formula & space group & system & experimental value & theory & calculated band gap E$_g$ [eV] \\
\hline
Mg2ZrS3O & Cm & - & - & HSE06 & 3.1 \\
chalcopyrite zinc silicon arsenide & - & - & band gap = 1.7 eV (chalcopyrite, 298 K) & DD-r²SCANH & 1.8 \\
tetragonal CaAgAl$_6$ & P4/mmm & - & - & HISS+SOC & 0.0 \\
Mg2CdZnSe4 & Cm & - & - & DD-r²SCANH & 3.2 \\
orthorhombic Sc$_3$Zr$_3$Ru$_3$Cu$_2$Pt & Imm2 & - & - & r2SCAN & 0.0 \\
orthorhombic RuTiCN & Amm2 & - & - & r²SCAN+SOC & 0.0 \\
orthorhombic Pd$_4$Au & Immm & +1% (010) biaxial strain & - & HSE06 & 0.0 \\
ScCu4Sn & F-43m & - & - & LDA & 0.0 \\
trigonal VMoSi$_2$C$_4$ & P3m1 & at 4 GPa & - & HSE06 & 0.0 \\
rhombohedral Lu$_4$Al$_3$N$_7$ & R3m & - & - & HSE06 & 1.2 \\
hexagonal calcia (CaO) & P6$_3$/mmc & - & CaO (Fm-3m): band gap = 7.0 eV & LDA & 3.1 \\
BaRhO6I & P312 & +4.5% shear strain between [11-20] and [0001] & - & HISS+SOC & 4.3 \\
Li4NI & P4/nmm & - & - & r²SCAN+D3(BJ) & 0.7 \\
A15 Cr3Pt & Pm-3n & at 3 GPa & - & MS-B86bl & 0.0 \\
trigonal LaPbSbO6 & P312 & on the lattice of LaSnSbO6 & - & vdW-DF-cx & 2.1 \\
orthorhombic Zr$_2$Ta$_2$SiGe & Imma & +2% (001) biaxial strain & - & OFR2 & 0.0 \\
monoclinic TaMo$_3$CN & Cm & - & - & OFR2 & 0.0 \\
cubic ZrAgZn$_2$ & Fm$\bar{3}$m & - & - & HSE06 & 0.0 \\
zincblende calcium selenide & - & - & CaSe (NaCl type, Fm-3m): band gap = 3.85 eV (single crystal, 2 K, indirect, X conduction band to Gamma valence band) & r²SCANh & 4.2 \\
InGa2As3 & I-4m2 & - & - & BLYP & 0.0 \\
hexagonal SrPdGa & P$\bar{6}$m2 & - & - & HSE06 & 0.0 \\
tetragonal Hf$_3$Rh$_2$Cu & P4/mmm & - & - & MS-PBEl & 0.0 \\
monoclinic LuYO$_3$ & P2/m & - & - & GAM & 3.9 \\
orthorhombic InAl$_4$SbAs$_4$ & Imm2 & - & - & PBEsol+D3 & 0.9 \\